{"compound": "B2 TaMo", "method": "r²SCAN", "volume per atom [Å3/atom]": 17}
{"compound": "NiFe", "space_group": "R-3m", "system": "+1.5% biaxial strain in the (0001) plane", "method": "PET-OMat-S (machine-learned potential)", "volume per atom [Å3/atom]": 11, "experimental value": "unstrained NiFe (P4/mmm): volume = 11.49 Å³/atom (diffraction)"}
{"compound": "Ca2SnTeO6", "space_group": "C2/m", "system": "+0.5% (001) biaxial strain", "method": "SevenNet-l3i5 (machine-learned potential)", "volume per atom [Å3/atom]": 14}
{"compound": "SnGeSi6", "space_group": "R3m", "system": "at a pressure of 1 GPa", "method": "LDA", "volume per atom [Å3/atom]": 21}
{"compound": "WTaNbC3", "space_group": "P3m1", "method": "LDA", "volume per atom [Å3/atom]": 11}
{"compound": "SnGe2O3", "space_group": "P4/mmm", "method": "MACE-MPA-0 (machine-learned potential)", "volume per atom [Å3/atom]": 15}
{"compound": "Sc2TaBiN4", "space_group": "P-6m2", "system": "uniaxial strain ∥ [1-100]: -1.5%", "method": "PET-OMAD-S (machine-learned potential)", "volume per atom [Å3/atom]": 12}
{"compound": "Ti3Al5", "space_group": "Pmmm", "system": "+3% biaxial strain in the (001) plane", "method": "r²SCAN", "volume per atom [Å3/atom]": 16}
{"compound": "Ag2ZnO2", "space_group": "P2_1/c", "system": "+1% (100) biaxial strain", "method": "PBE", "volume per atom [Å3/atom]": 15}
{"compound": "BaSnS2", "space_group": "P2_1/c", "method": "PBEsol", "volume per atom [Å3/atom]": 28, "experimental value": "volume = 28.57 Å³/atom (diffraction)"}
{"compound": "Cd3ZnS3Se", "space_group": "Pm", "system": "+0.75% uniaxial strain along [010]", "method": "LDA", "volume per atom [Å3/atom]": 23}
{"compound": "zinc-blende GaP", "space_group": "F-43m", "method": "PBEsol+D3", "volume per atom [Å3/atom]": 20, "experimental value": "volume = 20.24 Å³/atom (diffraction)"}
{"compound": "LaSm3Cr4O12", "space_group": "Pm", "method": "PBE+U", "volume per atom [Å3/atom]": 12}
{"compound": "Au2AgInSn4", "space_group": "Pmn21", "system": "at 0.5 GPa", "method": "r²SCAN", "volume per atom [Å3/atom]": 24}
{"compound": "Fe3Al3Se4O4", "space_group": "R3m", "method": "PBE", "volume per atom [Å3/atom]": 14}
{"compound": "RbVCrO6", "space_group": "Imma", "method": "r2SCAN+rVV10", "volume per atom [Å3/atom]": 13}
{"compound": "FePd", "space_group": "C2/m", "method": "PBE", "volume per atom [Å3/atom]": 14}
{"compound": "zinc-blende ZnS", "space_group": "F-43m", "method": "Stillinger-Weber (force field)", "volume per atom [Å3/atom]": 20, "experimental value": "volume = 20.51 Å³/atom (diffraction)"}
{"compound": "Mn2FeNi", "space_group": "P4/mmm", "method": "SevenNet-0 (machine-learned potential)", "volume per atom [Å3/atom]": 12}
{"compound": "VMoN2", "space_group": "P-6m2", "system": "-1% (0001) biaxial strain", "method": "PBE", "volume per atom [Å3/atom]": 9}
{"compound": "Ti3Pb", "space_group": "P6_3/mmc", "system": "+1.2% (0001) biaxial strain", "method": "EAM (force field)", "volume per atom [Å3/atom]": 22}
{"compound": "RuNiGe2", "space_group": "P21", "system": "+3% biaxial strain in the (010) plane", "method": "SevenNet-0 (machine-learned potential)", "volume per atom [Å3/atom]": 14}
{"compound": "MgZn3O4", "space_group": "Cm", "system": "+0.5% uniaxial strain along [001]", "method": "rigid-ion Morse (force field)", "volume per atom [Å3/atom]": 12}
{"compound": "HInO2", "space_group": "Pmn2_1", "system": "-3.6% (001) biaxial strain", "method": "PET-OMat-S (machine-learned potential)", "volume per atom [Å3/atom]": 10, "experimental value": "unstrained HInO2 (Pmn21): volume = 9.80 Å³/atom (diffraction)"}
{"compound": "HfPtSi", "space_group": "Pnma", "method": "PBEsol", "volume per atom [Å3/atom]": 16, "experimental value": "volume = 15.91 Å³/atom (diffraction)"}
{"compound": "MnFePtCo", "space_group": "Pmmm", "system": "-1% biaxial strain in the (100) plane", "method": "PBEsol", "volume per atom [Å3/atom]": 12}
{"compound": "Heusler TiCo2Sn", "space_group": "Fm-3m", "method": "r²SCAN", "volume per atom [Å3/atom]": 14, "experimental value": "volume = 13.96 Å³/atom (diffraction)"}
{"compound": "KNa2LiO2", "space_group": "I4mm", "method": "r²SCAN", "volume per atom [Å3/atom]": 16}
{"compound": "Y3Mn8Pb4", "space_group": "P6_3mc", "method": "PBE", "volume per atom [Å3/atom]": 19}
{"compound": "PdPtSbP", "space_group": "P3m1", "method": "PBE", "volume per atom [Å3/atom]": 19}
{"compound": "Sr2ZrTiO6", "space_group": "P4/mcc", "system": "+1% (001) biaxial strain", "method": "rigid-ion Morse (force field)", "volume per atom [Å3/atom]": 13}
{"compound": "InGaPAs", "space_group": "Pmm2", "method": "LDA", "volume per atom [Å3/atom]": 23}